DFT results

SnGe3N2Br2, 2D sheet
functional: SCAN
remark: doubtful: it includes the strain energy of another functional's geometry
enthalpy of mixing from the two-dimensional end members Sn2NBr and Ge2NBr of the same structure type: 15.97 meV atom⁻¹

zinc-blende SiGe
functional: DFT (PBEsol)
computed widest band gap in the vicinity of the Fermi level: 0.466 eV
computed ε(lowest unoccupied) − ε(highest occupied): 0.466 eV
observed: Si0.5Ge0.5 (alloy, amorphous): optical gap = 1.43 eV (film, hydrogenated a-Si,Ge:H, about 50 at.% Ge, magnetron sputtered, Tauc plot)

rock-salt CsCl
functional: hybrid DFT (HSE06)
computed Eg: 6.2 eV
observed: CsCl (Pm-3m): band gap = 8.3 eV

Sc2AgTiN4 (P-6m2), neutral Ti-on-Ag antisite, 32-atom cell, from the pure elements
functional: WC
remark: doubtful: it includes the strain energy of another functional's geometry
E_f: -7.4 eV

AlCu (P4/mmm), neutral Cu vacancy, 32-atom cell
functional: revPBE
mean density of states in a window of roughly ±0.4 eV centred on EF: 0.272 states/eV per atom

ilmenite-type NiMnO3, (0001) facet, 18.2 Å thick
functional: DFT (PBE)
remark: not the ground state; doubtful
E_vac − E_CBM: 4.7 eV

Al2Zr5C3 (R-3m, #166)
functional: DFT-LDA
mean density of states in a window of roughly ±0.4 eV centred on EF: 0.357 states/eV per atom

Ni5CuCoPt (I212121, #24)
functional: PET-OMat-S (machine-learned potential)
E_f: 0.0 eV per atom

Pt5PdGe3 (Amm2, #38), (0 1 0) facet, 17.3 Å thick
functional: DFT (PBEsol)
mean density of states in a window of roughly ±0.2 eV centred on EF: 0.278 states/eV per atom

BeNi (Pm-3m), (110) surface, 7.3 Å film
functional: WC
remark: doubtful: it includes the strain energy of another functional's geometry
specific surface energy: 2.6 J m-2

Ti3O (P-31c, #163), neutral V_Ti, 48-site supercell, μ_Ti at the Ti-rich limit
functional: DFT (PBE)
E_f: 2.8 eV

Ti2S2TeSe (Pm, #6)
functional: DFT-LDA
remark: doubtful: it includes the strain energy of another functional's geometry
alloy formation enthalpy from the P3m1 parent compounds TiSSe and TiSTe: -0.265 meV atom⁻¹

Al2NiCo (P4/mmm, #123), (1 1 0) facet, 4.0 Å thick
functional: PET-OMat-S (machine-learned potential)
specific surface energy: 1.8 J m-2

MoW (Cmmm, #65), (0 1 0) facet, 8.9 Å thick
functional: DFT-LDA
mean density of states in a window of roughly ±0.2 eV centred on EF: 0.872 states/eV per atom

YAlO3 (R-3c)
functional: HSE06@PBE
computed minimum direct band gap: 7.075 eV

Nb3Ti2HfN6 (C2/m, #12)
functional: DFT (PBEsol)
a-axis length: 13.40 angstrom
b: 3.064 angstrom
c: 6.178 angstrom
calculated density: 8.569 g/cm^3
average nearest-neighbor distance ⟨dNN⟩: 2.131 angstrom
angle between the a and c axes of the conventional cell: 103.3 deg

MgCaF4 (I41md, #109)
functional: PBEsol+D3(BJ)
V/N: 13 Å³ per atom

Si2N2O (Cmc21, #36), (0 1 0) facet, 8.3 Å thick
functional: DFT (PBE)
specific surface energy: 2.0 J m-2

BiSbTe3 (P21/m), sheet, 1 layer
functional: HSE06@PBE
E_vac − E_CBM: 4.0 eV

NbSiAs (P4/nmm, #129), (1 0 0) facet, 5.2 Å thick
functional: DFT (PBE)
mean density of states in a window of roughly ±0.2 eV centred on EF: 0.781 states/eV per atom

AlGaSb2 (P3m1, #156), (11-20) facet, 8.8 Å thick
functional: PBE0@PBE
computed Eg: 2.1 eV

MoSeTe (P-3m1, #164)
functional: DFT-LDA
me*: 0.59 m_0

rock-salt NaCl
functional: DFT (PBE)
a-axis length: 5.690 angstrom
calculated density: 2.107 g/cm^3
average nearest-neighbor distance ⟨dNN⟩: 2.845 angstrom
average distance d_avg from Cl to the 6 nearest atoms: 2.845 angstrom
observed: a = 5.63 Å (NaCl type, 298 K), density = 2.16 g/cm³ (300 K)

δ1-MoN, (11-20) facet, 8.5 Å thick
functional: DFT (PBEsol)
workfunction: 4.4 eV
observed: MoN (phase not stated): work function = 5.33 eV (capacitor top electrode material)

Zn2SrSb2 (P-3m1, #164), (11-20) facet, 6.7 Å thick
functional: DFT (r2SCAN)
computed minimum direct band gap: 0.982 eV
observed: bulk Zn2SrSb2 (P-3m1): band gap = 0.27 eV (polycrystal, thermal gap from the Seebeck maximum)

CdCl2 (R-3m, #166), 2D sheet, 4-layer-thick film
functional: PBE+D3(BJ)
remark: doubtful
reciprocal of the direction-averaged inverse hole effective mass: 4.756 m_0

Zn3SSeTe (P3m1, #156)
functional: DFT (PBEsol)
remark: without LO-TO splitting
top zone-centre optical mode: 304 cm^-1

Ge3Si7 (Imm2, #44)
functional: DFT (r2SCAN)
compression modulus: 90 GPa

ZrHfO4 (Pc, #7), (0 1 0) facet, 15.0 Å thick
functional: HSE06@PBE
computed minimum direct band gap: 5.441 eV

Al2InP3 (Cm, #8), Sn_In, 1/6 substitution
functional: DFT (PBE)
computed widest band gap in the vicinity of the Fermi level: 1.082 eV
computed ε(lowest unoccupied) − ε(highest occupied): 0.000 eV

InNbScC (P63mc, #186), (10-10) facet, 8.4 Å thick
functional: DFT (PBE)
mean density of states in a window of roughly ±0.2 eV centred on EF: 0.767 states/eV per atom

HfOS (P213, #198)
functional: DFT (PBE)
remark: doubtful: it includes the strain energy of another functional's geometry
E_f: -2.6 eV per atom